{"formula": "4H-metallic silver(0001) slab", "case": "16.3 Å thick layer", "xc": "revPBE", "calculated bandgap energy [eV]": 0.00, "observed": "bulk Ag (phase not stated): band gap = 0 eV (a metal, no gap)"}
{"formula": "diantimony tritelluride (Sb₂Te₃)", "sg": "#166", "case": "freestanding sheet, layer count 2", "xc": "PBE+D3(BJ)", "calculated bandgap energy [eV]": 0.40, "observed": "bulk Sb2Te3 (R-3m): band gap = 0.3 eV (300 K)"}
{"formula": "Ti₂NbN₃(001) slab", "sg": "#139", "case": "19.2 Å thick layer", "xc": "rVV10", "calculated bandgap energy [eV]": 0.00}
{"formula": "orthorhombic tridymite (SiO2)", "sg": "C2221", "case": "(110) surface, 4.4 Å film", "xc": "DFT-PBE", "calculated bandgap energy [eV]": 5.42, "observed": "bulk SiO2 (quartz, P3121): band gap = 9.0 eV (approximate)"}
{"formula": "SnSi₂(100) slab", "sg": "#139", "case": "5.0 Å thick layer", "xc": "DFT-PBEsol", "calculated bandgap energy [eV]": 0.00}
{"formula": "Ge₅SiAsP₅", "sg": "#8", "xc": "HSE06@PBE", "calculated bandgap energy [eV]": 0.73}
{"formula": "Bi2Sb2Se3Te3", "sg": "Cm", "xc": "r2SCAN+D3(BJ)", "calculated bandgap energy [eV]": 0.29}
{"formula": "half-Heusler ScAuSn", "sg": "F-43m", "case": "(110) surface, 16.1 Å film", "xc": "hybrid DFT (HSE06)", "calculated bandgap energy [eV]": 0.00}
{"formula": "Al₅PAs₄", "sg": "#160", "xc": "WC", "calculated bandgap energy [eV]": 1.30}
{"formula": "rock-salt barium monosulfide", "sg": "#225", "xc": "GW (G₀W₀@PBE)", "calculated bandgap energy [eV]": 3.42, "observed": "band gap = 3.81 eV (an indirect gap, at an unstated temperature)"}
{"formula": "NiFe", "case": "thin film exposing the (101) face, ~10 Å slab cut parallel to {111} of the cubic parent structure, with Al occupying the outermost Fe sites", "xc": "DFT-PBE", "calculated bandgap energy [eV]": 0.00}
{"formula": "GaAl₄As₄Sb(11-20) slab", "sg": "#160", "case": "8.2 Å thick layer", "xc": "DFT-PBE", "calculated bandgap energy [eV]": 0.88}